Simulation summary

PBEsol predicts that Cu2InAlO4 (R-3m) (+2% uniaxial strain along [0001]) has a lattice parameter a of 3.039 Å, a unit cell dimension c of 35.25 Å, a density of 5.880 g/cm³, a nearest-neighbor distance averaged over all atoms of 1.912 Å, a minimum first-shell distance around Cu of 1.859 Å and a longest Cu–neighbour distance in the first coordination sphere of 1.869 Å.

PBE predicts that Co6HfZr2Si6 (C2/m) (ε_biax = +1% in the (100) plane) has a lattice parameter a of 10.29 Å, a length of lattice vector b of 3.775 Å, a unit cell dimension c of 11.32 Å, a density of 7.167 g/cm³, a nearest-neighbor distance averaged over all atoms of 2.378 Å and a minimum first-shell distance around Co of 2.241 Å.

Experimentally, GeTe (R3m) has a = 4.17, c = 10.66 Å (rhombohedral) and a density of 6.19 g/cm³ (298 K). PBEsol gives rhombohedral GeTe a lattice parameter a of 4.163 Å, a unit cell dimension c of 10.48 Å, a density of 6.339 g/cm³, a nearest-neighbor distance averaged over all atoms of 2.829 Å, a minimum first-shell distance around Ge of 2.829 Å and a longest Ge–neighbour distance in the first coordination sphere of 3.129 Å.

PBE+D3(BJ) gives ordered In0.25Ga0.75Se (Cm) (+1.5% uniaxial deformation along [100]) a lattice parameter a of 16.51 Å, a length of lattice vector b of 3.831 Å, a unit cell dimension c of 6.648 Å, a density of 5.108 g/cm³, a nearest-neighbor distance averaged over all atoms of 2.498 Å and a minimum first-shell distance around In of 2.592 Å.

r2SCAN gives LaBiAl2O6 (R32) a lattice parameter a of 5.363 Å, a unit cell dimension c of 13.04 Å, a density of 7.638 g/cm³ and a nearest-neighbor distance averaged over all atoms of 2.012 Å.

PBE gives ordered Ge1.5Si1.5N4 (Pm) (-0.5% uniaxial deformation along [100]) a lattice parameter a of 7.833 Å, a length of lattice vector b of 3.019 Å, a unit cell dimension c of 7.902 Å, a density of 4.237 g/cm³, a nearest-neighbor distance averaged over all atoms of 1.778 Å and a minimum first-shell distance around Si of 1.743 Å.

PBEsol predicts that HfTiC (R3m) (+0.5% biaxial strain in the (10-10) plane) has a lattice parameter a of 3.168 Å, a unit cell dimension c of 14.97 Å, a density of 9.089 g/cm³, a nearest-neighbor distance averaged over all atoms of 2.157 Å, a minimum first-shell distance around C of 2.107 Å and a longest C–neighbour distance in the first coordination sphere of 2.265 Å.

Measurements on LaIrGe3 (I4mm) find a = 4.434 Å (single crystal, 300 K, single-crystal X-ray diffraction). r2SCAN predicts that LaIrGe3 (I4mm) has a lattice parameter a of 4.449 Å, a unit cell dimension c of 10.09 Å, a density of 9.127 g/cm³, a nearest-neighbor distance averaged over all atoms of 2.596 Å, a minimum first-shell distance around La of 3.245 Å and a longest La–neighbour distance in the first coordination sphere of 3.535 Å.

PBEsol gives ZrPbS (P4/nmm) (under 1.5 GPa pressure) a lattice parameter a of 3.950 Å, a unit cell dimension c of 8.094 Å, a density of 8.691 g/cm³, a nearest-neighbor distance averaged over all atoms of 2.655 Å, a minimum first-shell distance around Zr of 2.586 Å and a longest Zr–neighbour distance in the first coordination sphere of 3.144 Å.

PBEsol gives Mn3PtN (P-4m2) (ε_biax = -2.4% in the (001) plane) a lattice parameter a of 3.759 Å, a unit cell dimension c of 3.876 Å, a density of 11.34 g/cm³, a nearest-neighbor distance averaged over all atoms of 2.040 Å, a minimum first-shell distance around N of 1.884 Å and a longest N–neighbour distance in the first coordination sphere of 1.938 Å.

PBEsol predicts that Co3PtSi4 (R3) has a lattice parameter a of 6.363 Å, a unit cell dimension c of 7.904 Å, a density of 8.703 g/cm³, a nearest-neighbor distance averaged over all atoms of 2.350 Å, a minimum first-shell distance around Co of 2.338 Å and a longest Co–neighbour distance in the first coordination sphere of 2.806 Å.

PBEsol predicts that InNaO (P4/mmm) has a lattice parameter a of 3.348 Å, a unit cell dimension c of 4.446 Å, a density of 5.126 g/cm³ and a nearest-neighbor distance averaged over all atoms of 2.271 Å.